Compound & Space group & Case & experiment & Functional & Remark & Result \\
\hline
PbCsSb & P3m1 & - & - & DFT-HSE06 & - & highest phonon frequency at q = 0 for the cell used in the calculation 137.9 1/cm \\
NbRuGe & P-6m2 & - & - & rev-vdW-DF2 & - & softest optical mode frequency at q = 0 (negative if unstable) 108.5 1/cm \\
CdVBr$_4$ & C2/m & - & - & rVV10 & - & theoretical band gap E$_g$ 0.43 eV \\
CaC$_2$-III & C2/m & - & CaC2 (P-1): volume 16.32 Å³/atom (diffraction) & DFT-r2SCAN & - & cell volume per atom 16.2 Å³ per atom \\
Rh$_3$ScB$_2$ & P6/mmm & shear strain of +4.5% between the [0001] and [1$\bar{1}$00] directions & - & PBEsol+DMFT & - & largest local d moment surviving at long times in the paramagnet 0.040 μB; instantaneous d-shell moment (maximum over sites) 1.236 μB; mass enhancement factor 1.064 \\
AlB2-type NbB$_2$ & P6/mmm & shear strain of +2.4% between the [11$\bar{2}$0] and [0001] directions & - & MACE-MPA-0 (machine-learned potential) & - & softest optical mode frequency at q = 0 (negative if unstable) 344.9 1/cm \\
Cs$_2$SICl$_3$Br$_2$ & Fmm2 & - & - & DD-r2SCANH & - & theoretical direct band gap 3.269 eV \\
B1 YSb & - & - & - & DFT-PBEsol & doubtful & Debye temperature (elastic) 270.6 K \\
ZnAu$_2$SiSe$_4$ & I$\bar{4}$ & - & - & DFT-r2SCAN & - & softest optical mode frequency at q = 0 (negative if unstable) -26.83 1/cm \\
AlGa$_2$As$_3$ & P3m1 & - & - & DFT (LDA) & - & theoretical direct band gap 0.560 eV \\
NbAs & I41md & -1.2% biaxial strain in the (100) plane & unstrained NbAs (I41md): volume 17.39 Å³/atom (diffraction) & DFT-PBEsol & - & cell volume per atom 16.9 Å³ per atom \\
BiCa$_4$TeSBr & I$\bar{4}$m2 & - & - & r2SCAN0 & - & theoretical direct band gap 2.795 eV \\
InAu$_2$PdCo & P3m1 & - & - & DFT-r2SCAN & not the ground state; without LO-TO splitting & maximum zone-center phonon frequency (no LO-TO splitting) 216 1/cm \\
rutile SnO2 & P42/mnm & +2% biaxial strain in the (100) plane & - & DFT-PBEsol & - & softest optical mode frequency at q = 0 (negative if unstable) 113.1 1/cm \\
RhNaRb$_2$I$_2$Br$_4$ & C2/m & - & - & DFT-r2SCAN & doubtful & direction-averaged hole mass m$_h$ (harmonic mean) 3.302 mₑ \\
WSnSSe$_3$ & P3m1 & constrained to the TiWSSe$_3$ lattice & - & DFT-PBEsol & - & DOS within ~0.2 eV of E$_F$ 0.248 states/eV per atom \\